the Boltzmann equation for a metal (on r²SCAN's electron-phonon coupling, with PBEsol's spin-orbit correction) gives Sc4Sb3Te [Cmmm, No. 65] an electron λ_mfp (300 K, r2SCAN, any SOC correction applied) of 13.2 nm, a phonon-limited electrical resistivity at 300 K (r2SCAN, including any spin-orbit correction) of 20.18 μΩ-cm, a r2SCAN square-wire resistivity ρ (w = 8 nm, T = 300 K, any SOC correction included) of 36.4 μΩ-cm, an electron transport relaxation time τ_tr at 300 K (Drude model, r2SCAN, incl. any SOC correction) of 20.9 fs, a ρ_max/ρ_min over crystal directions of 1.03 and a minimum eigenvalue of the electron-phonon resistivity tensor ρ_e-ph at 300 K of 19.85 μΩ-cm.
r²SCAN+U, quasi-harmonic to first order gives high-pressure orthorhombic tungsten dioxide a directionally averaged coefficient of linear thermal expansion α_L at 300 K from r2SCAN+U of 3.8 ×10⁻⁶ K⁻¹, a linear expansion coefficient α averaged over 300–1000 K using r2SCAN with a Hubbard U correction of 4.9 ×10⁻⁶ K⁻¹, a Grüneisen γ (r²SCAN+U, 300 K) of 0.95 and a r2SCAN+U thermal pressure coefficient at 300 K of 2.59 MPa/K. In experiments on WO2 (P21/c), the linear thermal expansion coefficient is 2.6 10⁻⁶/K (293 K).
HSE06 gives Al2Ge3O9 [P2/m, No. 10] an average volume per atom of 11 Å^3/atom.
HSE06 gives Ba4PdSb2 [I-42d] a computed bandgap of 0.9 eV.
r²SCAN+rVV10 gives K3LiFeH6 [R-3c, No. 167] an E_form of -0.3 eV per atom.
MPB, on r²SCAN+rVV10 with the gap of HSE06 predicts that zirconium trisulfide [P2_1/m, No. 11] has a shortest wavelength with anomalous dispersion in a waveguide of 806 nm.
HSEsol gives In4SnS4 [Pa-3, No. 205] a static k value of 11.
PBEsol predicts that Cs2Ag3 [Immm, No. 71] has a bulk modulus B_0 of 23 GPa.
DD-RSH-CAM with spin-orbit coupling predicts that PbHfO4 [Cmmm, No. 65] has a computed DD-RSH-CAM direct–fundamental gap difference E_g,dir − E_g of 0.00 eV.
an optimally tuned hybrid (PBE-based, with a spin-orbit correction) predicts that Na2ZnSiS4 [Pc, No. 7] has a computed lowest direct band gap minus fundamental band gap from the optimally tuned hybrid of 0.14 eV.
r2SCAN predicts that AlTi7N8 [P4/mmm, No. 123] has an average volume per atom of 9 Å^3/atom.
r²SCAN+U gives CuRu3O12 [R3c] (remark: the magnetic order is undecided) a largest local moment of 0.15 μB and a saturation magnetic polarisation J_s of 0.04 T.
HSE06 predicts that bismuth silicon oxide [I-4, No. 82] has a computed smallest direct band-gap energy E_g,dir of 3.54 eV and a density of 8.78 g/cm³. As measured, Bi12SiO20 (sillenite, I23) has a density of 9.2 g/cm³.
r2SCAN predicts that AuGe5Te4 [R-3m] has a magnetization M of 0.0 Bohr magnetons per atom.
DD-r²SCANH with spin-orbit coupling gives mercurous tungstate [C2/c, No. 15] a lowest direct band-to-band transition energy minus band gap in DD-r2SCANH of 0.15 eV.
r2SCAN predicts that In3SbO6 [R-3, No. 148] has a G-modulus of 48 GPa and an elastic modulus of 131 GPa.
r²SCAN+rVV10 predicts that Cs2AlRe(CN)6 [Fm-3m, No. 225] has a G-modulus of 23 GPa and an elastic modulus of 64 GPa.
r²SCAN0 gives Tm2ZrO5 [C2/m, No. 12] an ε_∞ of 3.28, a lowest optical phonon frequency ω_opt(Γ) of 87 cm^-1 and an ω_max(Γ) with LO–TO splitting of 834 cm^-1.
B3LYP gives Li5Al3B2Te10 [I-42d, No. 122] a computed smallest direct band-gap energy E_g,dir of 3.32 eV, a computed energy gap including spin-orbit interaction of 2.98 eV, a density of 4.12 g/cm³ and a formation energy ΔE_cp relative to the most competing phases of 91 meV atom⁻¹.
r2SCAN predicts that the ZrSnO4(110) surface [Pmmm, No. 47] has a surface energy γ of 1.4 J m-2.
r2SCAN predicts that NaAl3O6H2 [R-3m, No. 166] has a bulk modulus B_0 of 181 GPa.
r²SCAN+U predicts that NbMoO4 [I4_1md, No. 109] has a lowest optical phonon frequency ω_opt(Γ) of 94 cm^-1.
r²SCAN+rVV10 gives RbPrSe4 [P4/nbm, No. 125] a bulk modulus B_0 of 37 GPa.
r2SCAN gives K6Cd3V4S16 [I-43d, No. 220] an average volume per atom of 27 Å^3/atom.
r2SCAN predicts that Zn3FeTi4O12 [R3, No. 146] has a density of 5.13 g/cm³, a formation energy ΔE_cp relative to the most competing phases of 43 meV atom⁻¹ and an E_coh of 5.70 eV per atom.
HSE06 predicts that MgRuN2 [Pna2_1, No. 33] has a density of 5.18 g/cm³ and a formation energy ΔE_cp relative to the most competing phases of 299 meV atom⁻¹.
r2SCAN gives Fe3Co4Ga [R-3m] a largest local moment of 3.06 μB, a saturation magnetic polarisation J_s of 1.91 T, a Fermi-level spin polarization magnitude of 100 % and an energy of the lowest non-ferromagnetic order relative to the ferromagnetic state of 85 meV per magnetic atom.
Boltzmann equation in PET-MAD, on a structure that the potential relaxed and DFT didn't gives Cs2CrO4 [Pnma] (temperature: 300) an average phonon broadening relative to mode frequency at 300 K from the BTE with a machine-learning force field of 13.56 %.
r²SCAN+rVV10 predicts that In4GaN5 [I-4] has a bulk modulus B_0 of 153 GPa.
r²SCAN+rVV10 gives Sn2SbAsTe2 [P3m1, No. 156] a density of 6.42 g/cm³, an E_coh of 3.13 eV per atom and a Fermi-level density of states of 0.051 per eV per atom.
r2SCAN gives the Fe3Co2Ir3(101) surface [P4/mmm, No. 123] a WF of 4.3 eV.
rev-vdW-DF2 predicts that hexagonal ammonium fluoride has an average volume per atom of 10 Å^3/atom. In experiments on it, the volume is 10.17 Å³/atom (diffraction).